DFT results

Formula	Space group	System	measured	Functional	Remark	Result
Ag2BiO3 (silver bismuth oxide)	No. 34	point defect P_O (site 1 of 3), 1 of 12 replaced	Ag2BiO3 (Pnn2): optical gap = 1.25 eV (roughly, at an unstated temperature, by spectroscopic ellipsometry, on a polycrystal)	HSE06	-	calculated maximum bandgap in the neighbourhood of the Fermi energy 1.007 eV; calculated ε(lowest unoccupied) − ε(highest occupied) 0.000 eV
Zn2SiF8	No. 12	-	-	DD-RSH-CAM	-	calculated maximum bandgap in the neighbourhood of the Fermi energy 11.68 eV; calculated ε(lowest unoccupied) − ε(highest occupied) 11.68 eV
In2Al5Sb7 (indium aluminum antimonide)	No. 119	point defect Sn_Al (site 3 of 3), 1 of 10 replaced	-	r2SCAN+D3(BJ)-ATM+SOC	-	calculated maximum bandgap in the neighbourhood of the Fermi energy 0.401 eV; calculated ε(lowest unoccupied) − ε(highest occupied) 0.000 eV
Sn2Nb2O7 (tin niobium oxide)	No. 12	point defect Ga_Sn, dopant: Ga, 12.5%	undoped Sn2Nb2O7 (pyrochlore, Fd-3m): band gap = 2.4 eV	HSE06	-	calculated maximum bandgap in the neighbourhood of the Fermi energy 1.670 eV; calculated ε(lowest unoccupied) − ε(highest occupied) 1.670 eV; net spin magnetization integrated over the cell 1 μB
ZnHfN2 (zinc hafnium nitride)	No. 156	point defect Si_N (6-fold site), 1 of 18 replaced	-	DD-RSH-CAM	doubtful	calculated maximum bandgap in the neighbourhood of the Fermi energy 1.128 eV
Ge4Si3	No. 119	-	-	TASK	-	calculated maximum bandgap in the neighbourhood of the Fermi energy 0.827 eV; calculated ε(lowest unoccupied) − ε(highest occupied) 0.827 eV
GeSi7	Cm	-	-	r2SCAN	-	calculated maximum bandgap in the neighbourhood of the Fermi energy 0.752 eV; calculated ε(lowest unoccupied) − ε(highest occupied) 0.752 eV
titania-II	-	-	TiO2 (Pbcn): optical gap = 3.18 eV (nanostructure, roughly, taken as an indirect gap, at an unstated temperature, by EELS and diffuse reflectance, on a nanocrystalline powder)	r2SCAN+D3(BJ)-ATM	-	calculated maximum bandgap in the neighbourhood of the Fermi energy 3.063 eV; calculated ε(lowest unoccupied) − ε(highest occupied) 3.063 eV